First-principles data

Zn2STe (No. 156) (+2.25% shear deformation between [1-100] and [11-20]) was studied in RPBE+D3, where its directionally averaged hole effective mass (harmonic mean) equals 0.263 m_0.
AlGa3PAs3 (No. 8) was studied in PBE, where its heat of formation equals -0.4 eV/atom.
Within PBE, CuAu-type GaInP2 is found to have an atomic volume of 24 Å3/atom.
Within PBEsol, Ta2ScLuO8 (No. 3) is found to have a unit-cell edge length a of 4.889 Å, a unit cell dimension b of 5.677 Å, a cell parameter along the c axis of 5.146 Å, a crystallographic density Dx of 8.259 g/cm3, a mean distance to the closest neighbouring atom of 1.962 Å and a β angle of the conventional unit cell of 92.42 °.
Within PET-OMat-S (machine-learned potential), GaN is found to have a c44 of 101.4 GPa, a Voigt-Reuss-Hill Poisson ratio ν_VRH of 0.222, an empirical-model Hv of 17.60 GPa, a polycrystalline longitudinal sound velocity of 7.429 km/s, a polycrystalline transverse sound velocity of 4.440 km/s and a Debye temperature ΘD from the average sound velocity of 643.3 K. Experiment gives it a C44 of 105 GPa (wurtzite, single crystal, bulk), a Poisson's ratio of 0.18 (single crystal, 298 K), a Vickers hardness of 12 GPa (wurtzite, single crystal, 2 N load, average, as-grown, Vickers indentation), a longitudinal speed of sound of 7.799 km/s (single crystal, average of measured single-crystal elastic constants), a transverse speed of sound of 4.444 km/s (single crystal, average of measured single-crystal elastic constants) and a Debye temperature of 636 K (wurtzite, 0 K, from elastic constants, derived from measured elastic constants).
Within PBEsol, rocksalt CsBr (No. 225) is found to have a direction-averaged optical dielectric constant of 2.657. In experiments on CsBr (CsCl structure, Pm-3m), the electronic permittivity is 2.78 (290 K).
Ge2VSbTe5 (No. 156) (biaxially strained by +1.6% in the (0001) plane, cell otherwise fixed) was studied in revPBE, where its magnetic moment equals 0.2 μ_B/atom.
Cd2AsI (P3m1) was studied in B3PW91, where its computed minimum direct energy gap equals 0.834 eV.
Within r2SCAN+D3(BJ), AlBN2 (No. 115) (remark: doubtful) is found to have a directionally averaged hole effective mass (harmonic mean) of 0.711 m_0.
Within PBEsol, MoWB4 (No. 166) ((10-10) biaxial strain, ε = +0.75%) is found to have an atomic volume of 9 Å3/atom.
Co2IrNb (No. 123) was studied in LDA, where its computed E_gap equals 0.0 eV.
SnSi3Ge4 (No. 115) was studied in PET-MAD-S 1.6 (machine-learned potential), where its atomic volume equals 23 Å3/atom.
NiFeMn2 (No. 10) was studied in r2SCAN, where its magnetic moment equals 2.8 μ_B/atom.
Within PET-OMAD-S (machine-learned potential), LuCs3Cl3Br3 (No. 160) (remark: without LO-TO splitting) is found to have an ω_max(Γ) of 248 cm⁻¹.
Li2BiNbO6 (R-3) was studied in CHGNet 0.3.0 (machine-learned potential), where its min. optical phonon freq. at Γ (imag. as negative) equals -121.3 cm⁻¹.
ScLiNa2F6 (No. 225) was studied in PET-MAD-S 1.6 (machine-learned potential), where its atomic volume equals 12 Å3/atom.
A two-dimensional (2D) nanosheet of CrAgP2Se6 (uniaxially strained in-plane by +2.4%, normal to a shortest lattice vector) was studied in PBEsol, where its magnetic moment equals 0.3 μ_B/atom.
Within PET-OMat-S (machine-learned potential), AuCl (No. 186) (remark: doubtful: it relaxed to a cell whose proportions differ from the given one's by over 8%) is found to have an atomic volume of 25 Å3/atom.
Si5GeN8 (No. 6) (under uniaxial strain of +0.75% in the [100] direction) was studied in PBEsol, where its average electron effective mass equals 0.47 m_0.
Ti2PbBaO6 (No. 25) ((010) biaxial strain, ε = -1.6%) was studied in PBEsol, where its directionally averaged hole effective mass (harmonic mean) equals 0.806 m_0, its strain energy equals 4.968 meV atom⁻¹ and its mean in-plane stress (negative in compression) equals -3.782 GPa.
GaInAl3N5 (No. 160) was studied in r2SCAN+rVV10, where its heat of formation equals -0.9 eV/atom.
TiZrO4 (No. 141) ((100) biaxial strain, ε = +0.5%) was studied in rigid-ion Morse (force field), where its atomic volume equals 12 Å3/atom.
α-CaF2 was studied in LDA, where its total (electronic + ionic) dielectric constant equals 7. Measurements on CaF2 (Fm-3m) find a static permittivity of 6.8 (at 300 K, by the method of substitution, on single crystals).
Within vdW-DF2, TaScLi2 (No. 25) (uniaxial ε_[100] = +1.5%, ε⊥ = 0) is found to have a computed E_gap of 0.0 eV.
Within PBEsol, FeCo (No. 221) (under uniaxial strain of +3% in the [111] direction) is found to have an atomic volume of 11 Å3/atom. Measurements on unstrained FeCo (Pm-3m) find a volume of 11.66 Å³/atom (diffraction).
In2Sc2YN5 (No. 160) ((0001) biaxial strain, ε = +3%) was studied in mBJ, where its average electron effective mass equals 0.76 m_0.
Within PET-MAD-S 1.6 (machine-learned potential), a two-dimensional (2D) nanosheet of YCI (εyy = +4.5%, other strain components zero, y in-plane and ⊥ shortest lattice vector) is found to have a strain energy of 9.813 meV atom⁻¹ and an in-plane uniaxial stress (+ tensile, − compressive) of 2.949 N/m.
CoRuSi2 (No. 4) was studied in PBEsol, where its atomic volume equals 12 Å3/atom.
NiPtIr2Ge4 (No. 6) was studied in r2SCAN (remark: doubtful: it includes the strain energy of another functional's geometry), where its heat of formation equals -0.4 eV/atom.
Within PBE, VNbTi2O8 (No. 47) ((001) biaxial strain, ε = -1%) is found to have a magnetic moment of 0.1 μ_B/atom.
HfZr7N8 (C2/m) was studied in PBEsol, where its density of states within about 0.4 eV of the Fermi energy equals 0.318 states/eV per atom.
Within GFN1-xTB (tight binding), WZ InP (remark: without LO-TO splitting) is found to have an ω_max(Γ) of 336 cm⁻¹. In experiments on InP (F-43m), the highest zone-centre phonon is 304 cm⁻¹ (at room temperature, by Raman scattering, on a single crystal).